DFT results

| Compound | Symmetry | Case | Functional | Computed band gap [eV] | measured |
|---|---|---|---|---|---|
| LiC | Immm, orthorhombic | - | HSE06@PBE | 4.53 | - |
| Na4H3F | P4/mmm, tetragonal | +2.25% [110]/[001] shear strain | PBEsol0 | 5.68 | - |
| SbVC2 | - | sheet, +1.2% biaxial strain in its plane | PBEsol | 0.59 | - |
| CoPdCu | P-3m1 | +0.75% biaxial strain in the (0001) plane | PW91 | 0.00 | - |
| Co3Fe | R-3m | - | optB86b-vdW | 0.00 | - |
| ordered AlSe0.75S0.25 | P3m1, trigonal | ε_biax = -1.5% in the (0001) plane, all other strains zero | PBE+D3(BJ) | 1.26 | - |
| NbMoCN | C2 | -3% biaxial strain in the (001) plane | rSCAN | 0.00 | - |
| LiBaF3 | Pm-3m, cubic | - | HSE06@PBE | 8.88 | band gap 9.8 eV |
| MgZn5O6 | Cm, monoclinic | biaxially strained by -0.8% in the (001) plane | HSE06@PBE | 2.82 | - |
| rutile TiO2 | P42/mnm | -3% biaxial strain in the (001) plane | GW (G₀W₀@PBE) | 3.21 | unstrained TiO2 (rutile, P42/mnm): band gap 3.0 eV |
| β-Si3N4 | P63/m | started as P63/m | HSE06@PBE | 5.72 | Si3N4 (amorphous): band gap 5.0 eV (298 K) |
| ordered Zr0.75Ti0.25O2 | Pmm2, orthorhombic | - | r2SCAN | 3.18 | - |
| 2H-WSSe | - | - | r2SCAN | 1.05 | WSSe (P3m1): optical gap 1.84 eV (film, 1 layer, photoluminescence band centre) |
| Mg3Cd3S5Se | P3m1, trigonal | +4.5% [1-100]/[11-20] shear strain | PBE+D3(BJ) | 1.70 | - |
| monoclinic InSe | - | - | optB88-vdW | 0.71 | InSe (phase not stated): band gap 1.2 eV |
| half-Heusler ScPdSb | F-43m, cubic | - | r²SCANh | 0.66 | band gap 0.23 eV |